DFT results

L12 MnNi3 (Pm-3m, No. 221) by PBEsol => electronic density of states near the Fermi level (within about 0.2 eV) 1.137 states/eV per atom, spin polarisation near the Fermi level 14.07 %, maximum site-projected spin moment 2.965 Bohr magnetons; vs experiment: ordered moment 3.5 μB (for Mn, neutron diffraction)
LaTaSe4 (Cmc21), at 1 GPa by PET-OMat-S (machine-learned potential) => volume 26.2 Å³/atom
Mg2Zn2S3Se (P3m1), +1.6% biaxial strain in the (0001) plane, other dimensions held by HSE06 => calculated energy band gap 2.99 eV
Ge3Hf3N8 (P-6, No. 174) by PBE => directional harmonic mean hole mass ⟨1/m_h*⟩⁻¹ 1.332 m₀
CaTiO2Te (P3m1, No. 156) by PBE (remark: without LO-TO splitting) => maximum zone-center phonon frequency (no LO-TO splitting) 549 cm-1
Hf2CN (P4/mmm, No. 123), -1.6% biaxial strain in the (001) plane by PBEsol => unit cell dimension a 3.165 Å, c 4.574 Å, mass per unit volume 13.88 g cm⁻³, average nearest-neighbor distance ⟨d_NN⟩ 2.238 Å, shortest N–X distance (X in the first shell) 2.238 Å, longest N–X distance (X = first-shell neighbor) 2.287 Å
MoN2 (molybdenum nitride) (P6_3/mmc, No. 194) by GW (G₀W₀@PBE) => calculated minimum direct band gap 1.651 eV
Cd2Hg2Se3Te (Pm), +2.25% shear strain between [100] and [001] by PBEsol => average nearest-neighbor distance ⟨d_NN⟩ 2.666 Å, shortest Se–X distance (X in the first shell) 2.634 Å, longest Se–X distance (X = first-shell neighbor) 2.666 Å
Cr2MoN3 (P-62c) by SevenNet-l3i5 (machine-learned potential) => volume 8.9 Å³/atom
MgZn5O6 (magnesium zinc oxide) (P-4m2, No. 115) by PBE0@PBE => calculated minimum direct band gap 3.385 eV
MgCd2ZnTe4 (magnesium cadmium zinc telluride) (Pm, No. 6) by AM05 => calculated energy band gap 0.97 eV
MoSeTe (P-6m2, No. 187), -1.2% biaxial strain in the (0001) plane by rev-vdW-DF2 => ΔE vs. the undeformed cell 3.953 meV atom⁻¹, average in-plane normal stress (+ tensile, − compressive) -2.264 GPa
MgCdSn2O6 (R3), +2% biaxial strain in the (0001) plane by PBEsol => volume 12.4 Å³/atom
LuAlO3 (P63/mmc) by PET-MAD-S 1.6 (machine-learned potential) => volume 11.2 Å³/atom
HfMoTe4, sheet, -0.8% biaxial strain in its plane by PBEsol => WF 5.03 eV
HgZn5Se2Te4 (P3m1, No. 156) by PET-OMat-S (machine-learned potential) => volume 28.7 Å³/atom
ordered Mo0.25W0.75Te2 (Pm, No. 6) by optB88-vdW => calculated energy band gap 0.00 eV
Ge2Au2Te5 (P-3m1, No. 164) by r²SCAN+rVV10 (remark: doubtful: it includes the strain energy of another functional's geometry) => ΔH_f -0.02 eV per atom
AlGa2Sb3Se9, sheet by r²SCAN (remark: doubtful) => E_vac − E_CBM 5.03 eV
K2PtC2 (P-3m1), +2% uniaxial strain along [11-20] by r²SCAN (remark: doubtful) => m_e* 0.26 m₀
CsReSe4 (cesium rhenium selenide) (I4_1/amd, No. 141) by PBE (remark: doubtful) => orientationally averaged electronic relative permittivity ε_r,∞ 6.492, directionally averaged long-wavelength refractive index 2.548
ZrGe2O6 (C222, No. 21) by LDA (remark: doubtful) => directional harmonic mean hole mass ⟨1/m_h*⟩⁻¹ 3.211 m₀
MgCdS2 (P4/mmm) by r²SCAN => volume 19.1 Å³/atom
WMoSe4, sheet, -1% biaxial strain in its plane by PBE => E_vac − E_CBM 3.68 eV
Cs3AuSe (P63/mmc), on the lattice of Cs3AuS by HSE06@PBE => calculated energy band gap 2.35 eV
LiH (Fm-3m) by GW (G₀W₀@LDA) => calculated minimum direct band gap 4.644 eV
LiErV3O8 (lithium erbium vanadium oxide) (P3m1, No. 156) by PBE+U => volume 11.4 Å³/atom
TiRh3 (Pm-3m) by PBE => electronic density of states near the Fermi level (within about 0.2 eV) 0.924 states/eV per atom, Fermi-surface average of v_F 4.020 10⁵ m/s
intermetallic W2Mo5 (C2/m, No. 12) by PBEsol => volume 15.5 Å³/atom
MoTe2 (molybdenum telluride), atomically thin sheet, +1.5% uniaxial strain in its plane, at right angles to a shortest lattice vector by PBE => electronic density of states near the Fermi level (within about 0.2 eV) 0.248 states/eV per atom, ΔE vs. the undeformed cell 1.264 meV atom⁻¹, 2D uniaxial stress σ (positive in tension) 0.835 N/m
B11 ZrAg, -1% biaxial strain in the (100) plane by EAM (force field) => volume 20.3 Å³/atom; vs experiment: unstrained ZrAg (P4/nmm): volume 19.85 Å³/atom (diffraction)
NaCaLaI6 (sodium calcium lanthanum iodide) (P312, No. 149) by PBEsol => calculated energy band gap 2.99 eV